Calculated properties

## Tl₄SnS₄ (P2₁, no. 4)
r2SCAN results
volume: 30 Å³ per atom
measured: Tl4SnS4 (P21/c): volume = 28.52 Å³/atom (293 K, diffraction)

## NaMg2GaS4 (I-4)
r2SCAN results
energy of formation: -1.3 eV per atom

## TiCuAl (P6₃/mmc, no. 194)
r2SCAN results
shear modulus: 80 GPa
Young's modulus: 199 GPa

## CoThI₅Br (P1, no. 1)
r²SCAN+U results
energy of formation: -1.1 eV per atom

## HfSeS (R-3m, no. 166)
r²SCAN+rVV10 results
density: 6.59 g/cm³
energy above competing phases: 10 meV/atom

## Na₂ZnAlF₇ (Imma, no. 74)
the RPA on the volume (on PBEsol's orbitals) results
volume by the RPA: 12.09 Å³ per atom
measured: volume = 11.93 Å³/atom (diffraction)

## B-type Y₂O₃
r2SCAN results
bulk modulus: 154 GPa
measured: bulk modulus = 159 GPa (powder, pressure-volume equation of state)

## Li₃MnH₅ (Cm, no. 8)
r2SCAN results
largest atomic moment: 3.56 μB
magnetisation: 0.00 T
lead of parallel spins over the best other order: -144 meV per magnetic atom

## RbBr·H₂O (Pmma, no. 51)
r²SCAN+D3 results
volume: 23 Å³ per atom

## Fr₅Co₂O₇ (Cmm2, no. 35)
r²SCAN+U results
remark: the magnetic order is undecided
largest atomic moment: 2.90 μB
magnetisation: 0.00 T
lead of parallel spins over the best other order: -1 meV per magnetic atom

## LiSrLaH₆ (I4mm, no. 107)
r²SCANh results
volume: 11 Å³ per atom

## LaCo₁₂B₆ (R-3m, no. 166)
r2SCAN results
calculated band gap: 0.0 eV

## CoB (P6/mmm, no. 191)
r2SCAN results
volume: 8 Å³ per atom
measured: CoB (Pnma): volume = 7.86 Å³/atom (diffraction)

## YMgPt₂ (Fm-3m, no. 225)
r2SCAN results
density: 11.17 g/cm³
energy above competing phases: 73 meV/atom
cohesive energy: 5.36 eV/atom
states at Fermi level: 0.46 per eV per atom

## V₂O₅ (I4₁, no. 80)
r2SCAN results
density: 1.85 g/cm³
cohesive energy: 5.78 eV/atom
measured: V2O5 (orthorhombic, Pmmn): density = 3.35 g/cm³, cohesive energy = 3802 kJ/mol (atomization energy at 0 K)

## NO2I (P4bm)
r²SCAN+D4 results
volume: 25 Å³ per atom